Computed values

Bi$_2$Te$_3$ (R$\bar{3}$m); PBE+D3(BJ); bulk elastic modulus 38 GPa; vs measured: bulk modulus = 37.4 GPa (at room temperature)
Mn2Se3 (R-3); HSE06; calculated bandgap 0.0 eV
Cu$_2$SnS$_3$ (Cc); PBE; unit cell dimension a 6.709 Å; unit cell dimension b 11.62 Å; c 6.740 Å; density 4.592 g/cm^3; mean NN distance 2.337 Å; conventional unit-cell parameter β 109.7 deg; vs measured: a = 6.653, b = 11.537, c = 6.665 Å (single crystal, single-crystal X-ray diffraction, on the paper's own axes), density = 4.708 g/cm³ (monoclinic, single crystal, X-ray density)
karrooite (MgTi2O5) (Cmcm), -2% biaxial strain in the (001) plane; GFN1-xTB (tight binding); average volume per atom 10 A^3/atom; vs measured: unstrained MgTi2O5 (Cmcm): volume = 11.37 Å³/atom (diffraction)